We ran MACE-MPA-0 (machine-learned potential) on NaCd2AlS4 (space group I-42m) and found that its Voigt–Reuss–Hill shear modulus is 14.35 GPa, its Hill-averaged Young's modulus is 38.56 GPa, its C11 is 68.18 GPa, its C12 is 35.85 GPa, its C13 is 38.24 GPa and its C33 is 38.11 GPa.

When BaPbW₂O₈ (space group I4̄m2, No. 119) is calculated with PET-OMAD-S (machine-learned potential), the Voigt–Reuss–Hill shear modulus is 9.42 GPa, the Hill-averaged Young's modulus is 26.83 GPa, the C11 is 98.63 GPa, the C12 is 25.70 GPa, the C13 is 39.57 GPa and the C33 is 131.0 GPa.

When Rb₂HgGeSe₄ (space group I4̄2m, No. 121) is calculated with PET-OMAD-S (machine-learned potential), the Voigt–Reuss–Hill shear modulus is 10.25 GPa, the Hill-averaged Young's modulus is 26.46 GPa, the C11 is 36.29 GPa, the C12 is 11.94 GPa, the C13 is 7.98 GPa and the C33 is 65.75 GPa.

We ran DFT (PBEsol) on Zn₄SeTe₃ (space group Pmm2, No. 25) and found that its Voigt–Reuss–Hill shear modulus is 25.11 GPa, its Hill-averaged Young's modulus is 65.11 GPa, its νH is 0.296, its longitudinal sound velocity vl (polycrystalline) is 3.909 km/s and its vt (polycrystal) is 2.103 km/s.

When HfMoSn (space group I4mm, No. 107) is calculated with PET-OMat-S (machine-learned potential), the Voigt–Reuss–Hill shear modulus is 76.14 GPa, the Hill-averaged Young's modulus is 194.0 GPa, the C11 is 218.4 GPa, the C12 is 110.6 GPa, the C13 is 96.03 GPa and the C33 is 244.6 GPa.

We ran PET-MAD-S 1.6 (machine-learned potential) on BaSrRhGe (space group R3m) and found that its Voigt–Reuss–Hill shear modulus is 7.56 GPa, its Hill-averaged Young's modulus is 20.46 GPa, its C11 is 58.95 GPa, its C12 is 29.52 GPa, its C13 is 7.25 GPa and its C33 is 27.91 GPa.

We ran PET-OMat-S (machine-learned potential) on Hf3Zr2TiSn2 (space group Fmmm) and found that its Voigt–Reuss–Hill shear modulus is 28.95 GPa, its Hill-averaged Young's modulus is 79.34 GPa, its maximum zone-centre vibrational frequency of the computational cell is 182.3 1/cm, its mixing enthalpy with respect to I4/mmm Zr₅TiSn₂ and I4/mmm Hf₅TiSn₂ is 0.327 meV per atom, its νH is 0.370 and its longitudinal sound velocity vl (polycrystalline) is 3.804 km/s.

We ran PET-OMat-S (machine-learned potential) on Be3Hg5S6Se2 (space group P3m1) and found that its Voigt–Reuss–Hill shear modulus is 17.42 GPa, its Hill-averaged Young's modulus is 47.20 GPa, its C11 is 65.94 GPa, its C12 is 40.31 GPa, its C13 is 41.09 GPa and its C33 is 133.2 GPa.

We ran r2SCAN meta-GGA on In₅AsSb₄ (space group I4̄m2, No. 119) and found that its Voigt–Reuss–Hill shear modulus is 23.05 GPa, its Hill-averaged Young's modulus is 59.16 GPa, its C11 is 80.88 GPa, its C12 is 20.87 GPa, its C13 is 35.18 GPa and its C33 is 65.15 GPa.

When Sc2Si2O7 (C2/m) is measured, the Young's modulus is 229 GPa (beta (type C), ceramic, 300 K, nanoindentation). When thortveitite-type scandium disilicate is calculated with PET-OMAD-S (machine-learned potential), the Voigt–Reuss–Hill shear modulus is 69.75 GPa, the Hill-averaged Young's modulus is 183.3 GPa, the νH is 0.314, the longitudinal sound velocity vl (polycrystalline) is 8.704 km/s, the vt (polycrystal) is 4.533 km/s and the Debye temperature from elastic wave velocities is 669.5 K.

We ran PET-MAD-S 1.6 (machine-learned potential) on Rb₂Sc₂F₄BrCl₃ (space group I4mm, No. 107) and found that its Voigt–Reuss–Hill shear modulus is 23.05 GPa, its Hill-averaged Young's modulus is 58.70 GPa, its maximum zone-centre vibrational frequency of the computational cell is 566.5 1/cm, its mixing enthalpy with respect to P4/mmm RbScF₂Cl₂ and P4/mmm RbScF₂Br₂ is 1.377 meV per atom, its νH is 0.274 and its longitudinal sound velocity vl (polycrystalline) is 4.927 km/s.

We ran DFT (PBEsol) on Hg₅SSe₄ (space group R3m, No. 160) and found that its Voigt–Reuss–Hill shear modulus is 14.38 GPa, its Hill-averaged Young's modulus is 39.57 GPa, its C11 is 77.39 GPa, its C12 is 42.75 GPa, its C13 is 37.96 GPa and its C33 is 83.65 GPa.

When half-Heusler NbIrGe (space group F-43m) is calculated with DFT (PBEsol), the Voigt–Reuss–Hill shear modulus is 80.22 GPa, the Hill-averaged Young's modulus is 213.3 GPa, the C11 is 288.3 GPa, the C12 is 168.4 GPa and the C44 is 97.50 GPa.

We ran DFT (PBEsol) on Zr₃PbO₈ (space group I4̄2m, No. 121) and found that its Voigt–Reuss–Hill shear modulus is 48.28 GPa, its Hill-averaged Young's modulus is 132.9 GPa, its C11 is 405.4 GPa, its C12 is 129.2 GPa, its C13 is 82.04 GPa and its C33 is 269.0 GPa.

When MgBi₂F₁₂ (space group P1̄, No. 2) is calculated with rVV10, the Voigt–Reuss–Hill shear modulus is 16.57 GPa, the Hill-averaged Young's modulus is 40.38 GPa and the νH is 0.219.

When Rb₅KO₂Te (space group P4/mmm, No. 123) is calculated with DFT (PBEsol), the Voigt–Reuss–Hill shear modulus is 6.09 GPa, the Hill-averaged Young's modulus is 16.35 GPa, the C11 is 29.48 GPa, the C12 is 7.46 GPa and the C13 is 14.31 GPa.

We ran PET-OMat-S (machine-learned potential) on BaTiN2 (space group P4/nmm) and found that its Voigt–Reuss–Hill shear modulus is 37.29 GPa, its Hill-averaged Young's modulus is 98.99 GPa, its C11 is 163.6 GPa, its C12 is 137.8 GPa, its C13 is 55.97 GPa and its C33 is 103.9 GPa.

We ran PET-OMAD-S (machine-learned potential) on In₇P₂As₅ (space group R3m, No. 160) and found that its Voigt–Reuss–Hill shear modulus is 26.59 GPa, its Hill-averaged Young's modulus is 68.77 GPa, its C11 is 97.42 GPa, its C12 is 37.38 GPa, its C13 is 31.06 GPa and its C33 is 104.9 GPa.

When Ba2SrCaBi2Br2 (space group R3m) is calculated with rev-vdW-DF2, the Voigt–Reuss–Hill shear modulus is 11.42 GPa, the Hill-averaged Young's modulus is 29.87 GPa, the maximum zone-centre vibrational frequency of the computational cell is 149.2 1/cm, the mixing enthalpy with respect to R3̄m BaCaBiBr and R3̄m BaSrBiBr is 5.494 meV per atom, the νH is 0.308 and the longitudinal sound velocity vl (polycrystalline) is 2.916 km/s.

We ran MACE-MPA-0 (machine-learned potential) on SrMg2As2O8 (space group R-3) and found that its Voigt–Reuss–Hill shear modulus is 41.36 GPa, its Hill-averaged Young's modulus is 101.0 GPa, its C11 is 176.3 GPa, its C12 is 66.76 GPa, its C13 is 27.78 GPa and its C33 is 54.26 GPa.

When Cd₃ZnS₂Te₂ (space group P3m1, No. 156) is calculated with PET-MAD-S 1.6 (machine-learned potential), the Voigt–Reuss–Hill shear modulus is 16.77 GPa, the Hill-averaged Young's modulus is 45.20 GPa, the C11 is 73.55 GPa, the C12 is 37.39 GPa, the C13 is 33.80 GPa and the C33 is 87.82 GPa.

When Mg₂ZrPt₄Ge (space group P4/mmm, No. 123) is calculated with SevenNet-0 (machine-learned potential) (remark: doubtful: the cell is unstable against strain in DFT), the Voigt–Reuss–Hill shear modulus is 20.16 GPa, the Hill-averaged Young's modulus is 58.04 GPa, the C11 is 195.6 GPa, the C12 is 116.8 GPa, the C13 is 163.1 GPa and the C33 is 209.5 GPa.

When TaWRu₆ (space group P4/mmm, No. 123) is calculated with PET-OMAD-S (machine-learned potential), the Voigt–Reuss–Hill shear modulus is 144.9 GPa, the Hill-averaged Young's modulus is 373.9 GPa, the C11 is 429.7 GPa, the C12 is 231.2 GPa, the C13 is 231.0 GPa and the C33 is 425.9 GPa.

When BeCdSnSiP₄ (space group I4̄, No. 82) is calculated with PET-OMat-S (machine-learned potential), the Voigt–Reuss–Hill shear modulus is 41.42 GPa, the Hill-averaged Young's modulus is 104.3 GPa, the C11 is 109.3 GPa, the C12 is 51.08 GPa, the C13 is 53.95 GPa and the C33 is 113.2 GPa.